body-centered cubic Nb
functional: r2SCAN
volume: 18.0 Å³/atom
measured: volume = 18.56 Å³/atom (diffraction)

triclinic Sc₃CuO₆ (P1̄), under biaxial strain of -1.5% in the (010) plane
functional: DD-r2SCANH
calculated smallest direct gap: 2.520 eV

cubic CsInH₄ (F4̄3m)
functional: PBEsol
hole mass (harmonic mean over directions): 1.004 m_e
shear modulus (Hill average): 5.31 GPa
Young's modulus (Hill average): 13.13 GPa
elastic constant C11: 21.16 GPa
elastic constant C12: 1.90 GPa

Ti2Sn (Cmmm)
functional: SG4
density of states within about 0.2 eV of the Fermi level: 1.056 states/eV per atom

trigonal Hf₂Ti₃MoN₆ (P3̄m1)
functional: r2SCAN+rVV10
volume: 10.2 Å³/atom

monoclinic SnGe₄O₉ (C2)
functional: DD-RSH-CAM
calculated band gap: 5.92 eV

infinite-layer CaCuO₂, -1.5% uniaxial deformation along [110]
functional: PBEsol
calculated band gap: 0.00 eV
measured: unstrained CaCuO2 (P4/mmm): band gap = 1.5 eV

monoclinic SnPbGe₁₀ (Cm)
functional: r2SCAN
volume: 25.3 Å³/atom